First-principles data

We ran HSE06 on CaAl2Si2-type BaMg2As2 (P-3m1) and found that its calculated Eg^dir is 2.21 eV. We ran HSE06 on Li₆CaHfO₆ (lithium calcium hafnium oxide) (R3) and found that its calculated Eg^dir is 6.74 eV. When LiSrN (lithium strontium nitride) (P4₂/mmc) is calculated with r²SCANh, the calculated Eg^dir is 1.79 eV, the volumetric mass density is 3.36 g/cm^3 and the E_hull (compound itself excluded from the hull) is -13 meV per atom. We ran HSE06 on KAlSiS4 (I-4) and found that its calculated Eg^dir is 5.12 eV, its volumetric mass density is 2.00 g/cm^3 and its E_hull (compound itself excluded from the hull) is 60 meV per atom. When Pt₃Si₂S₆ (R3̄m) is calculated with HSE06, the calculated Eg^dir is 2.83 eV. We ran r²SCAN+U on Fe₄MnKCsO₉ (Cmcm) and found that its calculated Eg^dir is 1.74 eV. We ran r2SCAN on Al2CO (R-3m) and found that its calculated Eg^dir is 3.36 eV. We ran HSE06 on CoTeBr (P3m1) and found that its calculated Eg^dir is 2.37 eV. We ran HSE06 on gallium antimonate (P2₁/c) and found that its calculated Eg^dir is 3.10 eV. We ran HSE06 on Tl₄HgTe₃ (thallium mercury telluride) (Ibam) and found that its calculated Eg^dir is 0.66 eV. When Rb₃LiS₂ (rubidium lithium sulfide) (Ibam) is calculated with HSE06, the calculated Eg^dir is 3.00 eV. When KCuZrS₃ (potassium copper zirconium sulfide) (Cmcm) is calculated with HSEsol, the calculated Eg^dir is 1.46 eV, the volumetric mass density is 3.82 g/cm^3 and the E_hull (compound itself excluded from the hull) is -112 meV per atom. In experiments on it, the optical gap is 1.4 eV (at an unstated temperature, by diffuse reflectance, on a powder). We ran HSE06 on SnK₂As₂S₆ (P3̄) and found that its calculated Eg^dir is 2.11 eV. When Li₃CuS₂ (lithium copper sulfide) (P4̄m2) is calculated with HSE06, the calculated Eg^dir is 3.33 eV. When magnesium ferrite (Cmcm) is calculated with HSE06, the calculated Eg^dir is 3.32 eV, the volumetric mass density is 4.90 g/cm^3 and the E_hull (compound itself excluded from the hull) is 114 meV per atom. In the lab, MgFe2O4 (cubic, Fd-3m) shows a density of 4.52 g/cm³. When zinc(II) selenide is calculated with HSE06, the calculated Eg^dir is 2.33 eV, the volumetric mass density is 5.17 g/cm^3 and the E_hull (compound itself excluded from the hull) is -540 meV per atom. In the lab, it shows a band gap of 2.7 eV (p-type) and a density of 5.27 g/cm³ (Irtran 4). When MgSiF6 (Fm-3m) is calculated with HSE06, the calculated Eg^dir is 9.97 eV and the volumetric mass density is 2.80 g/cm^3. When K2LaNpO6 (I4/m) is calculated with HSE06, the calculated Eg^dir is 3.23 eV and the volumetric mass density is 5.51 g/cm^3. When Cs3ScO3 (C2/m) is calculated with HSE06, the calculated Eg^dir is 4.14 eV. When CsNaIn2Te4 (I422) is calculated with HSE06, the calculated Eg^dir is 2.01 eV. When RhSbSe (P213) is calculated with HSEsol, the calculated Eg^dir is 1.60 eV and the volumetric mass density is 8.76 g/cm^3. In experiments on RhSbSe (P213), the density is 8.56 g/cm³ (pyrite type, 298 K, ordered, X-ray density). When Ba₂PdWO₆ (barium palladium tungsten oxide) (Fm3̄m) is calculated with HSE06, the calculated Eg^dir is 3.34 eV. When Lu₄B₂O₉ (P1) is calculated with PBE0, the calculated Eg^dir is 6.94 eV, the volumetric mass density is 7.92 g/cm^3 and the E_hull (compound itself excluded from the hull) is 53 meV per atom. When Ag₂BrCl (R3̄m) is calculated with HSE06, the calculated Eg^dir is 2.16 eV, the volumetric mass density is 5.88 g/cm^3 and the E_hull (compound itself excluded from the hull) is 30 meV per atom. We ran HSE06 on Lu₃Li₃Te₂O₁₂ (P1) and found that its calculated Eg^dir is 5.60 eV and its volumetric mass density is 7.29 g/cm^3. When Cd₃B₂O₄F₄ (C2) is calculated with HSE06, the calculated Eg^dir is 4.70 eV. When La₂Se₂S (Pnma) is calculated with HSE06, the calculated Eg^dir is 1.29 eV and the volumetric mass density is 5.75 g/cm^3. We ran r²SCAN+rVV10 on Ag₃SbTe₃ (Cc) and found that its calculated Eg^dir is 1.03 eV. When Al₆C₃N₂ (R3̄m) is calculated with HSE06, the calculated Eg^dir is 1.27 eV. We ran HSE06 on KTlI2 (R-3m) and found that its calculated Eg^dir is 3.82 eV, its volumetric mass density is 4.55 g/cm^3 and its E_hull (compound itself excluded from the hull) is 3 meV per atom. When cotunnite-type PbBr2 (Pnma) is calculated with r2SCAN, the calculated Eg^dir is 3.66 eV. When PbBr2 (Pnma) is measured, the band gap is 4.23 eV (from exciton spectrum). When lithium perchlorate (P4̄3m) is calculated with HSE06, the calculated Eg^dir is 8.51 eV, the volumetric mass density is 2.55 g/cm^3 and the E_hull (compound itself excluded from the hull) is 208 meV per atom. Experiment gives LiClO4 (orthorhombic, Pnma) a density of 2.428 g/cm³.